First-principles data

DFT (PBEsol) gives intermetallic SrLa3Mg4 (No. 141) an average volume per atom of 31.0 Å³/atom.
hybrid DFT (HSE06) gives intermetallic MoRu3 (No. 25) (+2% uniaxial strain parallel to [010]) a mean density of states in a window of roughly ±0.2 eV centred on EF of 0.646 states/eV per atom and a Fermi velocity averaged over the Fermi surface of 6.440 10⁵ m/s.
DFT (PBEsol) predicts that Ba3Ga2O6 (I4/mmm) (at 20 GPa) has a calculated band gap of 1.46 eV.
DFT (PBEsol) gives cadmium sulfide (No. 156) a hole effective mass mh* harmonically averaged over directions of 0.322 m₀. Experiment gives CdS (phase not stated) a hole mass of 0.81 m_e (1.7 K, cyclotron resonance).
r2SCAN+D3(BJ) predicts that W3MoS8 (Imm2) has a hole effective mass mh* harmonically averaged over directions of 0.670 m₀.
DFT (PBEsol) predicts that intermetallic UMn2Sn2 (No. 139) (remark: not the ground state) has a spin polarization P close to the Fermi level of 54.68 %, a VRH shear modulus G of 25.52 GPa, a Young's modulus (Voigt–Reuss–Hill average) of 70.28 GPa, a C11 of 109.0 GPa, a C12 of 104.0 GPa and a C13 of 74.83 GPa.
PET-MAD-S 1.6 (machine-learned potential) gives Mo3Ru3Ga2 (R3m) an average volume per atom of 14.5 Å³/atom.
DFT (PBEsol) predicts that lithium tin chloride (LiSn2Cl5) (No. 1) (ε_biax = +1% in the (001) plane) (remark: doubtful) has a hole effective mass mh* harmonically averaged over directions of 1.083 m₀.
DFT (PBEsol) predicts that strontium lanthanum fluoride (SrLaF5) (No. 123) has an average volume per atom of 14.1 Å³/atom.
BEEF-vdW predicts that lead cadmium tin sulfide (Pb2CdSnS4) (No. 99) has a calculated band gap of 0.00 eV.
hybrid DFT (HSE06) gives intermetallic FeCoMn (No. 62) (+1% uniaxial strain parallel to [010]) an average volume per atom of 9.8 Å³/atom.
hybrid DFT (HSE06) gives Ta (Pm-3n) an average volume per atom of 18.5 Å³/atom. In experiments on Ta (P-421m), the volume is 18.41 Å³/atom (diffraction).
vdW-DF2 predicts that MgCdPt4Ga2 (Cmmm) has an average volume per atom of 17.6 Å³/atom.
DFT (r2SCAN) gives scandium silver selenide (ScAgSe2) (No. 156) a Debye temperature from elastic constants of 205.6 K.
r2SCAN+SOC predicts that iron(II) oxide (No. 186) (keeping the CoO lattice) has a mean density of states in a window of roughly ±0.2 eV centred on EF of 0.205 states/eV per atom, a largest single-site spin moment (m_max) of 3.618 μB and a largest orbital moment magnitude on any atom of 0.040 μB. As measured, FeO (Fm-3m) has an ordered moment of 4.03 μB (for Fe, for the composition Fe₀.₉₉O, at 8 K, by neutron diffraction, on a powder).
BEEF-vdW predicts that sodium calcium lutetium hydride (NaCaLuH6) (No. 174) ((11-20) plane strained biaxially by +1.6%, remaining dimensions unchanged) (remark: doubtful) has a hole effective mass mh* harmonically averaged over directions of 1.491 m₀.
SevenNet-l3i5 (machine-learned potential) predicts that ordered Ta0.8Nb0.2C (No. 87) has a C44 of 115.2 GPa, a polycrystalline Poisson's ratio ν (Hill average) of 0.287, a longitudinal acoustic velocity (polycrystalline average) of 6.428 km/s, a transverse acoustic velocity vT in polycrystalline form of 3.513 km/s and a Debye temperature from elastic constants of 519.9 K.
v2-sregTM predicts that intermetallic FeRu4In5 (No. 123) has a calculated band gap of 0.00 eV.
r2SCAN+D3(BJ) predicts that C30H10F6N2O4S2 (No. 14) has a lowest optical phonon frequency at Γ (imaginary shown as negative) of 31.56 cm^-1.
LAK gives sodium ruthenium iron phosphide (NaRuFeP2) (No. 22) (F222 configuration) (remark: doubtful: it includes the strain energy of another functional's geometry) an energy relative to the I-4m2 ordering of -11.07 meV atom⁻¹.
optB88-vdW predicts that barium zinc gallium germanide (BaZnGa2Ge) (No. 22) (I-4m2 configuration) has a calculated band gap of 0.00 eV.
HISS predicts that C14H10N4O4 (No. 2) (1 GPa) has a calculated smallest direct gap of 4.866 eV.
HSE12 gives intermetallic Ag8Fe (No. 139) (remark: not the ground state) a magnetic moment per atom of 0.42 Bohr magnetons per atom.
LDA (VWN) predicts that manganese aluminum boride MAB phase has a magnetic moment per atom of 0.11 Bohr magnetons per atom.
PET-OMat-S (machine-learned potential) gives Hf2NbTe6 (P-31c) (remark: doubtful: it includes the strain energy of another functional's geometry) an energy measured from that of the P-31m ordering with an unlike-pair fraction of 67% of -0.406 meV atom⁻¹.
hybrid DFT (HSE06) gives intermetallic MoAgPt (No. 65) a lowest optical phonon frequency at Γ (imaginary shown as negative) of -114.7 cm^-1.
AM05 predicts that cobalt tungsten germanide (Co2WGe3) (No. 115) has a mean density of states in a window of roughly ±0.2 eV centred on EF of 0.213 states/eV per atom.
HSE06+D3(BJ) predicts that C8H7BrO2Ru (No. 2) (6 GPa) has an average volume per atom of 9.2 Å³/atom. Experimentally, C8H7BrO2Ru (P-1) at ambient pressure has a volume of 12.71 Å³/atom (298 K, diffraction).
r2SCAN+SOC predicts that tantalum titanium molybdenum silicide (Ta2TiMoSi4) (No. 25) (-1% uniaxial strain parallel to [010]) has an average volume per atom of 15.3 Å³/atom.
rev-vdW-DF2 predicts that FeCo5Ga2 (I4/mmm) (+2% uniaxial strain along [100]) has a mean density of states in a window of roughly ±0.2 eV centred on EF of 1.011 states/eV per atom, a spin polarization P close to the Fermi level of -59.44 % and a largest single-site spin moment (m_max) of 2.682 μB.
DFT (r2SCAN) gives intermetallic TiWCo9Cu (No. 160) (remark: doubtful) a C13 of 127.1 GPa, a C33 of 371.5 GPa, a C44 of 78.42 GPa, a largest single-site spin moment (m_max) of 1.642 μB, a polycrystalline Poisson's ratio ν (Hill average) of 0.337 and a longitudinal acoustic velocity (polycrystalline average) of 5.702 km/s.
PET-OMAD-S (machine-learned potential) gives calcium scandate (No. 62) (+1.5% uniaxial strain parallel to [010]) an energy relative to the unstrained structure of 2.311 meV atom⁻¹ and a uniaxial stress (tension positive) of 4.279 GPa.